First-principles data

* Nb₂TiMo (No. 225): SevenNet-0 (machine-learned potential) aggregate compressional wave velocity V_P 4.860 km s⁻¹, v_t (polycrystal) 0.969 km s⁻¹, Debye temperature from elastic constants 127.8 K; vs experiment: Nb2TiMo (alloy, Im-3m): Debye temperature 322 K (calorimetric, T^3 term of low-temperature heat capacity)
* RbNa₂Sc₃S₆ (No. 8), at the lattice parameters of RbNa₂Sc₃Se₆: hybrid DFT (HSE06) (remark: doubtful: a control may not isolate what it is meant to, or may not be quite as described) minimum optical phonon frequency ω_min at the Γ point (imaginary modes negative) 72.62 cm-1
* Ag2Ga2GeO6 (C2/m): PET-OMAD-S (machine-learned potential) minimum optical phonon frequency ω_min at the Γ point (imaginary modes negative) 64.54 cm-1
* orthorhombic CdP₂: DFT (PBEsol) (remark: doubtful: two programs disagree under PBEsol) average volume per atom 23 Å³/atom; vs experiment: volume 23.07 Å³/atom (diffraction)